{"formula": "K-Eu-Pd-Zn compound KEuPd₅Zn₅", "sg": "Cmm2", "xc": "DFT (PBEsol)", "total magnetic moment per atom [μB/atom]": 0.57}
{"formula": "W3ZrS4Se4", "sg": "P-6m2", "case": "+1.2% biaxial strain in the (0001) plane", "xc": "DFT (PBEsol)", "N(E) within ~0.4 eV of EF [states/eV per atom]": 0.210}
{"formula": "paraelectric NbLiO₃", "xc": "SevenNet-0 (machine-learned potential)", "remark": "without LO-TO splitting", "highest optical phonon frequency at Γ [cm^-1]": 830, "experimental value": "NbLiO3 (R-3): highest zone-centre phonon = 738 cm⁻¹ (powder, Raman scattering)"}
{"formula": "Ta-Ru compound TaRu", "sg": "R-3m", "xc": "DFT (PBEsol)", "N(E) within ~0.2 eV of EF [states/eV per atom]": 1.179, "mean magnitude of the group velocity on the Fermi surface [10⁵ m/s]": 4.331, "energy per atom referenced to the P4/mmm structure [meV/atom]": 300.2}
{"formula": "ordered Sc₀.₈₇₅In₀.₁₂₅N", "sg": "R-3m", "case": "+2.25% shear strain between [0001] and [1-100]", "xc": "PET-OMat-S (machine-learned potential)", "strain energy per atom [meV/atom]": 2.119, "σ_shear [GPa]": 2.612}
{"formula": "Hg₅Sb (mercury antimonide)", "sg": "R32", "xc": "DFT (PBEsol)", "calculated electronic band gap [eV]": 0.00}
{"formula": "NiCoO₂ (nickel cobalt oxide)", "sg": "R-3m", "xc": "DFT (PBEsol)", "heat of formation [eV/atom]": -0.94}
{"formula": "Sc₅In₂N₇ (scandium indium nitride)", "sg": "I4/mmm", "xc": "RPBE", "remark": "doubtful: it includes the strain energy of another functional's geometry", "heat of formation [eV/atom]": -1.29}
{"formula": "Mg5Zn", "sg": "P2/m", "xc": "DFT (PBE)", "V/N [Å³ per atom]": 21.0}
{"formula": "Tl₂KVF₆ (thallium potassium vanadium fluoride)", "sg": "Fm-3m", "xc": "DFT (PBE)", "total magnetic moment per atom [μB/atom]": 0.20}
{"formula": "ordered W₀.₂₅Mo₀.₇₅S₂", "sg": "P-6m2", "case": "-0.5% biaxial strain in the (0001) plane", "xc": "optB88-vdW", "hole conductivity effective mass (directional harmonic mean) [m0]": 0.748}
{"formula": "CaF2-type NiSi₂", "xc": "DFT (PBEsol)", "remark": "without LO-TO splitting", "highest optical phonon frequency at Γ [cm^-1]": 339}
{"formula": "ScBi₂FeO₆ (scandium bismuth iron oxide)", "sg": "R3", "case": "+1% biaxial strain in the (0001) plane", "xc": "r2SCAN meta-GGA", "remark": "not the ground state", "total magnetic moment per atom [μB/atom]": 0.50}
{"formula": "TaNbO5", "sg": "Pm", "case": "-1% biaxial strain in the (001) plane", "xc": "DFT (PBEsol)", "a [Å]": 3.802, "b [Å]": 3.816, "c-axis length [Å]": 6.823, "mass density [g/cc]": 6.179, "average nearest-neighbor distance [Å]": 1.906, "d_min(O–first shell) [Å]": 1.867}
{"formula": "Si5C3Ge2", "sg": "I-4m2", "case": "at 6 GPa", "xc": "GFN1-xTB (tight binding)", "V/N [Å³ per atom]": 14.6}
{"formula": "Ba₂SnPbO₆ (barium tin lead oxide)", "sg": "P4/mmm", "xc": "DFT (PBEsol)", "remark": "doubtful", "N(E) within ~0.2 eV of EF [states/eV per atom]": 0.054}